Computed values

rhombohedral WMoN in R3m, rhombohedral; PBE; E_f -0.18 eV per atom
Heusler LiPd2Ge in Fm-3m; LDA; average volume per atom 13.1 Å^3/atom
tetragonal Na2Zn in I4/mcm, tetragonal, lattice parameters set to Na2Au values; PBEsol; resistivity ρ at 300 K 11.5 μΩ·cm
VTa2C3 in P-3m1; LAK; average volume per atom 10.7 Å^3/atom
rhombohedral elemental bismuth in R-3m, rhombohedral; PET-OMAD-S (machine-learned potential); elastic tensor component C44 16.78 GPa; ν (Hill average) 0.316; v_L (polycrystal) 2.300 km s⁻¹; isotropic aggregate V_S 1.193 km s⁻¹; Debye temperature (elastic) 122.2 K [expt.: C44 10.8 GPa (trigonal, single crystal, 293 K), Poisson's ratio 0.33 (α-As type), longitudinal speed of sound 2.18 km/s (bulk (plate) velocity), transverse speed of sound 1.1 km/s (polycrystal, 293 K), Debye temperature 119 K (rhombohedral)]
tetragonal Cd2PbS3 in I-4m2, tetragonal; PBEsol+D3 (remark: without LO-TO splitting); highest-frequency Γ mode without LO–TO splitting 293 cm-1
hexagonal V2CN in P-6m2, hexagonal; r²SCAN; E_f -0.87 eV per atom
trigonal ScAlN2 in P3m1, trigonal; PBEsol; unit cell dimension a 3.327 angstrom; c-axis lattice parameter 5.117 angstrom; crystallographic density D_x 3.383 g/cm^3; avg. NN distance r_NN 1.940 angstrom
cubic TaWTiRu in F-43m, cubic; r²SCAN (remark: without LO-TO splitting); highest-frequency Γ mode without LO–TO splitting 291 cm-1
tetragonal In4P3As in I-42m, tetragonal; LDA; elastic tensor component C13 54.72 GPa; elastic tensor component C33 97.44 GPa; elastic tensor component C44 44.10 GPa; ν (Hill average) 0.294; empirical-model Hv 4.979 GPa; v_L (polycrystal) 4.681 km s⁻¹
anti-NiAs-type niobium(III) nitride; PW91; N(E) within ~0.2 eV of E_F 0.199 states/eV per atom; Fermi-surface average of v_F 4.700 10⁵ m/s
NiAs-type magnesium selenide in P6_3/mmc, hexagonal; PBEsol (remark: without LO-TO splitting); highest-frequency Γ mode without LO–TO splitting 370 cm-1
rock-salt baria; LDA; G_VRH 40.68 GPa; Hill-averaged Young's modulus 105.5 GPa; elastic tensor component C11 155.9 GPa; elastic tensor component C12 51.34 GPa; elastic tensor component C44 34.37 GPa; highest zone-center phonon frequency of the computed cell 167.7 cm-1 [expt.: shear modulus 36.7 GPa (rock salt, 280 K, adiabatic, Hill average of single-crystal constants, ultrasonic pulse), C11 125.7 GPa (single crystal, 293 K, ultrasonic), C12 50 GPa, C44 34.4 GPa (cubic, single crystal, 298 K)]
hexagonal LiGaGe in P6_3mc, hexagonal; PBE (remark: doubtful: it includes the strain energy of another functional's geometry); E_f -0.27 eV per atom
trigonal AlTaCN in P3m1, trigonal; PBEsol; N(E) within ~0.2 eV of E_F 0.486 states/eV per atom; Fermi-surface average of v_F 2.585 10⁵ m/s; G_VRH 79.89 GPa; Hill-averaged Young's modulus 211.5 GPa; elastic tensor component C11 337.1 GPa; elastic tensor component C12 127.0 GPa
scheelite strontium tungsten oxide; PET-OMAD-S (machine-learned potential); G_VRH 30.27 GPa; Hill-averaged Young's modulus 79.33 GPa; elastic tensor component C11 117.0 GPa; elastic tensor component C12 64.12 GPa; elastic tensor component C13 42.90 GPa; elastic tensor component C33 100.8 GPa
zinc-blende boron monophosphide, -1% uniaxial deformation along [110]; GFN1-xTB (tight binding); average volume per atom 11.9 Å^3/atom [expt.: unstrained BP (F-43m): volume 11.77 Å³/atom (diffraction)]
rhombohedral Ga2PAs in R-3m, rhombohedral; PBE; E_f -0.03 eV per atom
cubic strontium dichloride, +1% (110) biaxial strain; GW (G0W0 from PBE); theoretical band-gap energy 7.69 eV [expt.: unstrained SrCl2 (Fm-3m): band gap 7.5 eV (Cl K and L2)]
PbCl2-type barium dichloride; PBEsol (remark: without LO-TO splitting); highest-frequency Γ mode without LO–TO splitting 205 cm-1
tetragonal GaAlSb2 in P-4m2, tetragonal, +2.4% (001) biaxial strain; r²SCAN; relative change in the (001) interplanar spacing -2.241 %
rhombohedral TaHfC2 in R-3m, rhombohedral; PBEsol; bulk modulus B 301 GPa
cubic Ta (elemental tantalum) in Im-3m, cubic, biaxially strained by +1% in the (001) plane, cell otherwise fixed; PBEsol; N(E) within ~0.2 eV of E_F 1.332 states/eV per atom; Fermi-surface average of v_F 5.998 10⁵ m/s; unscreened plasma energy averaged over polarisation directions 8.895 eV; ω_p (basal plane) 8.858 eV; free-carrier plasma energy in the c direction 8.967 eV; direction-averaged ρλ 4.224 10⁻¹⁶ Ω m² [expt.: unstrained Ta (Im-3m): plasma energy 6.2 eV, plasma energy 7.2 eV (295 K, Drude fit)]
tetragonal MgCdS2 in P-4m2, tetragonal, +1% (001) biaxial strain; PET-OMAD-S (machine-learned potential); E_strained − E_unstrained 0.664 meV atom⁻¹; avg. in-plane stress (+ = tension) 0.443 GPa